Calculated properties

GGA-PBEsol gives monoclinic ordered Sn0.3Ge0.1Si0.6 (Cm, monoclinic) a calculated gap between filled and empty levels of 0.087 eV.
rVV10 predicts that Sb substituting for Se (site 3 of 4) in Nb2WReSe8 (Pmm2) (1 in 16) has a density of states within about 0.4 eV of the Fermi level of 0.474 states/eV per atom, a net spin moment of the cell of 0.000 μB and a largest spin moment on one atom of 0.000 μB.
GGA-PBEsol gives monoclinic Hf5P2Zn2Zr (Cm, monoclinic) a density of 10.48 g/cm³, a mean distance to the nearest neighbour of 2.547 Å, a lattice constant a of 10.23 Å, a lattice constant b of 3.886 Å, a lattice constant c of 9.381 Å and a β of the conventional cell of 90.28 °.
r²SCAN gives a trigonal Hf3N4Sc2(10-10) slab (P-3m1, trigonal) (slab thickness = 5.5 Å) a surface energy of 2.80 J/m2.
GGA-PBEsol predicts that tetragonal CeCoSb2 (P4/nmm, tetragonal) has a density of states within about 0.2 eV of the Fermi level of 1.000 states/eV per atom, a spin polarisation near the Fermi level of -9.27 % and a largest spin moment on one atom of 1.019 μB.
r²SCAN predicts that neutral Pt_{Cu} (site 2 of 3) in orthorhombic AuCu5Pt6 (Immm, orthorhombic) (relative to the pure elements, supercell of 36 atoms) has a defect formation energy of 0.24 eV.
r²SCAN gives Sb_{Te} (site 1 of 4) in hexagonal Mo2Te8TiW (P-6m2, hexagonal) (sublattice concentration 1/24) a density of states within about 0.4 eV of the Fermi level of 0.314 states/eV per atom.
HSEsol predicts that S_{P} (next to 3 Nb and 3 Ti) in trigonal C2Nb3P2Ti (P3m1, trigonal) (sublattice concentration 1/8) has a density of states within about 0.4 eV of the Fermi level of 0.240 states/eV per atom.
HSE gives Pt substituting for Ru (4-fold site) in MgRu6As4 (P-6m2) (1 in 18) a substitution energy of -0.56 eV.
HSE predicts that the (010) surface of Na2ZrSe3 (C2/m) (17.9 Å film) has an electron affinity of 4.38 eV.
r²SCAN gives Ba4SrCa3 (P4/mmm) a lattice constant a of 6.814 Å and a lattice constant c of 9.666 Å.
MACE-MPA-0 (machine-learned potential) gives a neutral Np vacancy in NpB6 (P4/mmm) (28-atom cell, B-rich) a defect formation energy of 0.70 eV.
GGA-PBEsol predicts that hexagonal HIOSr (P63mc, hexagonal) has an elastic Debye temperature of 209.2 K.
LC-ωPBE gives trigonal AgF6KRu (P312, trigonal) a calculated gap between filled and empty levels of 8.535 eV and a largest spin moment on one atom of 1.425 μB.
MEAM (force field) gives hexagonal Pd3V (P63/mmc, hexagonal) an elastic constant C44 of 51.17 GPa, a Poisson's ratio (Hill average) of 0.367, a longitudinal speed of sound in a polycrystal of 5.370 km/s, a transverse speed of sound in a polycrystal of 2.458 km/s and an elastic Debye temperature of 338.2 K. In the lab, Pd3V (I4/mmm) shows a longitudinal speed of sound of 5.137 km/s (polycrystal, ultrasonic) and a transverse speed of sound of 2.66 km/s (by ultrasonic measurement, on a polycrystal).
PET-OMat-S (machine-learned potential) gives a neutral Te vacancy (site 2 of 3) in W3MoS5Te3 (Pm) (24-atom cell, from the pure elements) (remark: doubtful: it includes the strain energy of another functional's geometry) a defect formation energy of 1.94 eV.
GGA-PBEsol gives Ag_{Zn} (next to 4 S) in orthorhombic S5SeZn6 (C222, orthorhombic) (sublattice concentration 1/12) (remark: doubtful) a net spin moment of the cell of 0.130 μB and a largest spin moment on one atom of 0.024 μB.
HSE predicts that NiTl6 (P4/mmm) has a density of states within about 0.4 eV of the Fermi level of 0.436 states/eV per atom.
r²SCAN gives a tetragonal MnMoNbTa(110) slab (P4mm, tetragonal) (slab thickness = 6.6 Å) (remark: doubtful: the cells may be in different spin or electronic states, so their differences needn't come from the stated change) a density of states within about 0.2 eV of the Fermi level of 0.810 states/eV per atom.
PET-MAD-S 1.6 (machine-learned potential) predicts that trigonal AlGe2InSr (P3m1, trigonal) has an elastic constant C44 of 32.50 GPa, a Poisson's ratio (Hill average) of 0.231, a longitudinal speed of sound in a polycrystal of 4.403 km/s, a transverse speed of sound in a polycrystal of 2.603 km/s and an elastic Debye temperature of 293.3 K.
HISS gives a trigonal C4SiTa2Ti(11-20) slab (P3m1, trigonal) (slab thickness = 6.5 Å) a calculated band gap of 0.00 eV.
PET-OMat-S (machine-learned potential) gives orthorhombic Ce2CuInPt (Pmc21, orthorhombic) a shear modulus (Hill average) of 31.05 GPa, a Young's modulus (Hill average) of 81.87 GPa, a highest zone-centre vibration of the computed cell of 164.9 cm⁻¹, an energy of mixing from Ce2Pt2In and Ce2Cu2In in the P4/mbm structure of -26.71 meV/atom, a Poisson's ratio (Hill average) of 0.318 and a longitudinal speed of sound in a polycrystal of 3.514 km/s.
GGA-PBEsol gives Cu substituting for Fe in Rb2FeSe2O6 (R-3m) (1 in 4) a net spin moment of the cell of 13 μB and a largest spin moment on one atom of 3.628 μB.
GGA-PBEsol predicts that an orthorhombic InNOZn(100) slab (Pca21, orthorhombic) (slab thickness = 5.9 Å) has an electron affinity of 4.55 eV.